Computed values

compound, space group, system, theory, remark, result, measured
(112̄0)-oriented AsCoCuSb surface, P3m1, 5.7 Å film, DFT-PBE, -, WF 4.41 eV, -
ordered InSe₀.₇₅S₀.₂₅, Cm, -, PBE+D3(BJ), -, electron effective mass m* 0.08 m_e, -
(001)-oriented Co₃Cu₂ surface, C2/m, 3.9 Å film, DFT-PBE, -, magnetic moment 1.02 Bohr magnetons per atom, -
Mg3Bi, Pm-3m, "(111) surface, 10.5 Å film", DFT-PBEsol, -, mean nearest-neighbour (NN) spacing 3.184 Å; slab thickness between the outermost nuclei 7.861 Å; shortest interatomic distance d_min 3.160 Å, -
TaNbO5, Pmc21, -, SevenNet-0+D3(BJ) (machine-learned potential), doubtful: it relaxed to a cell whose proportions differ from the given one's by over 8%, volume per atom 16.8 Å³ per atom, -
(001)-oriented C₃Nb₂Ta surface, Immm, 19.0 Å film, vdW-DF-cx, -, N(E) within ~0.2 eV of EF 0.420 states/eV per atom, -
ordered Al₀.₇₅Ga₀.₂₅N, Cm, -, DFT-PBE, -, hole effective mass (harmonic mean over directions) 0.653 m_e; largest normal-mode wavenumber at the simulation cell's Brillouin-zone center 698.7 1/cm, -
(110)-oriented Fe₃Sn surface, Fm3̄m, 8.4 Å film, DFT-PBEsol, -, surface energy σ 1.72 J/m2, -
CdHgSSe, P3m1, "(11-20) surface, 8.6 Å film", DFT-PBE, -, calculated band gap Eg 1.18 eV, -
4H-elemental silver, -, "neutral vacancy (site 1 of 2), 36-atom cell", DFT-PBEsol, doubtful, N(E) within ~0.4 eV of EF 0.294 states/eV per atom, -
4H-tin(IV) sulfide, P6₃mc, "Cl on the S site (site 2 of 2), 25% Cl", PBE+D3(BJ), -, calculated largest gap near EF 0.772 eV; calculated E_LUMO − E_HOMO 0.000 eV, "undoped SnS2 (4-layer polytype, P63mc): band gap 2.22 eV (optical absorption)"
(100)-oriented Ir₂LaSi₂ surface, P4/nmm, 4.2 Å film, PET-OMat-S (machine-learned potential), -, surface energy σ 1.41 J/m2, -
(0001)-oriented α-gallia surface, -, 9.1 Å film, PW91, -, ionisation energy 6.95 eV, -
Br₃GaLa₃, Pm3̄m, "Cl on the Br site, 1 in 12", DFT (LDA), doubtful: it includes the strain energy of another functional's geometry, substitution energy E_sub -0.29 eV, -
(101̄0)-oriented GePdTi surface, P6̄2m, 3.8 Å film, DFT-PBE, -, calculated band gap Eg 0.00 eV, -
AgCl₆CsKSc, F4̄3m, "Mg on the Ag site, 1 in 4", DFT (r2SCAN), -, M_tot per cell 0.999 μB; largest atomic spin magnetic moment 0.263 μB, -
CNZr₄, Cmmm, -, PW91, -, calculated band gap Eg 0.00 eV, -
Ge₂Sc₂Te₅, P3̄m1, "Zn on the Sc site, 1 in 8", rVV10, -, unit-cell parameter a 4.228 Å; lattice constant c 17.32 Å; average of the 6 shortest interatomic distances from the doping site 3.306 Å; volumetric strain based on volume per atom 0.134 %, -
cubic diamond (carbon), -, "(111) facet, 10.3 Å film, hydrogen-capped", DFT-PBEsol, -, slab thickness between the outermost non-H nuclei 8.683 Å; shortest distance between non-H atoms 1.529 Å, -
rhombohedral Cr2S3, R-3, "Br substituting for S, 1 in 18", DFT (r2SCAN), -, M_tot per cell 1 μB; largest atomic spin magnetic moment 3.403 μB, -
TiSe, Pnma, "(001) surface, 6.2 Å film", PET-OMat-S (machine-learned potential), -, surface energy σ 0.57 J/m2, -
BO₃PSr₃, P6₃/mmc, "S on the P site, 12.5% S", DFT (r2SCAN), -, unit-cell parameter a 5.265 Å; lattice constant c 12.73 Å; average of the 8 shortest interatomic distances from the doping site 3.323 Å; volumetric strain based on volume per atom 0.004 %, -
BiIn₂, P6₃/mmc, -, PW91, -, N(E) within ~0.2 eV of EF 0.438 states/eV per atom, -
(010)-oriented orthorhombic zinc monoantimonide surface, -, 7.7 Å film, WC, -, electron affinity 3.91 eV, -